Computed values

Formula	Symmetry	Case	Method	Remark	Result	lab value
HgPbS2	P4/mmm	-	vdW-DF2	-	compression modulus 48 GPa	-
LiYNCl	R3m	-	PET-OMat-S+D3(BJ) (machine-learned potential)	-	C44 19.98 GPa	-
MoCr3Si4	R3	-	MACE-MPA-0 (machine-learned potential)	-	frequency of the lowest Γ-point optical mode (negative values denote imaginary frequencies) 136.2 cm⁻¹	-
GaAl5P6	Pmm2	-	r²SCAN	-	low-frequency dielectric constant 9.8	-
ZrTa4C5	R-3m	-	r²SCAN	-	volume 11.5 Å3/atom	-
Ca2RuO4	Cmce	+2% biaxial strain in the (001) plane	GGA-PBEsol	-	DOS within ~0.4 eV of E_F 0.409 states/eV per atom; spin polarization near E_F -10.54 %; maximum site-projected spin moment 0.807 Bohr magnetons	unstrained Ca2RuO4 (S-Pbca (insulating)): ordered moment = 1.3 μB (for Ru, neutron powder diffraction)
YNbO4	P2/c	started as Pc	PBE0@PBE	-	calculated lowest direct bandgap 6.463 eV	YNbO4 (monoclinic fergusonite, C2/c): band gap = 4.55 eV (powder, UV-vis diffuse reflectance)
B2 NbRu	Pm-3m	-	AM05	-	DOS within ~0.2 eV of E_F 1.519 states/eV per atom; avg. Fermi velocity v_F 3.319 10⁵ m/s	-
Pb2HfTiO6	Amm2	-	GGA-PBEsol	-	volume 13.2 Å3/atom	-
Mn2Tl2O5	Cmc2_1	-	r²SCAN	-	maximum site-projected spin moment 4.520 Bohr magnetons	-
Pb3Si	P3m1	-	GGA-PBEsol	-	DOS within ~0.2 eV of E_F 0.405 states/eV per atom	-
carbon dioxide	P6_222	-	PET-OMAD-S (machine-learned potential)	-	volume 8.1 Å3/atom	CO2 (Pa-3): volume = 14.82 Å³/atom (150 K, diffraction)
potassium hexafluorogallate	Fm-3m	-	GGA-PBEsol	-	volume 16.7 Å3/atom	volume = 16.26 Å³/atom (diffraction)
B2 CuZr	-	-	LAK	doubtful: it includes the strain energy of another functional's geometry	ΔE_f -0.04 eV atom⁻¹	-
thorium oxyselenide	P4/nmm	in the ThOTe lattice	GGA-PBEsol	-	C11 146.8 GPa; C12 42.12 GPa; C13 20.62 GPa; C33 -28.80 GPa; C44 43.58 GPa	-
NiP2SnSe6	C2	-	rev-vdW-DF2	-	magnetization M 0.17 Bohr magnetons per atom	-